First-principles data

Sr2CoPd3Ge4 (P-4m2, #115) was studied in MS-PBEl, where its net magnetization equals 0.1 μ_B/atom.
ScNi2TaO6 (R3, #146) was studied in HSE12s, where its net magnetization equals 0.0 μ_B/atom.
Sr3V2Se7 (I4/mmm, #139) was studied in BEEF-vdW, where its net magnetization equals 0.2 μ_B/atom.
Within DFT-PBEsol, MgMn2HgSTe3 (Pm, #6) (remark: not the ground state) is found to have a net magnetization of 1.2 μ_B/atom.
calcite-type FeBO3 was studied in DFT-r2SCAN, where its net magnetization equals 0.0 μ_B/atom.
VGeO4 (I-4, #82) was studied in DFT-r2SCAN, where its net magnetization equals 0.2 μ_B/atom.
PuGa2 (P6/mmm) (+2.25% biaxial strain in the (11-20) plane) was studied in DFT-r2SCAN, where its net magnetization equals 1.9 μ_B/atom.
Within DFT-PBEsol, Zr2VN3 (Immm, #71) (+0.5% uniaxial strain parallel to [100]) is found to have a net magnetization of 0.2 μ_B/atom.
Within DFT-HSE06, NpAl2 (Fd-3m) is found to have a net magnetization of 1.5 μ_B/atom. In the lab, NpAl2 (Fd-3m) shows a saturation moment per atom of 0.4033 μB (bulk magnetization).
USbS (P4/nmm) was studied in DFT-HSE06, where its net magnetization equals 1.0 μ_B/atom.
L21 Ni2MnGa was studied in DFT-r2SCAN, where its net magnetization equals 1.2 μ_B/atom. When it is measured, the saturation moment per atom is 1.05 μB.
Nb2VMn3 (P63/mmc, #194) (120° spin structure) was studied in DFT-r2SCAN (remark: doubtful), where its net magnetization equals 0.0 μ_B/atom.
Within DFT-PBEsol, MnCu3Fe6Al6 (C2, #5) (under biaxial strain of -0.5% in the (010) plane) is found to have a net magnetization of 0.2 μ_B/atom.
Within DFT-PBEsol, Nb3CrC2N2 (P3m1, #156) is found to have a net magnetization of 0.2 μ_B/atom.
Mo4ReS9Te (Cm, #8) (under biaxial strain of -1.6% in the (001) plane) was studied in rVV10, where its net magnetization equals 0.0 μ_B/atom.
Within vdW-DF2, MnFe5Co2 (Pmmm, #47) is found to have a net magnetization of 2.2 μ_B/atom.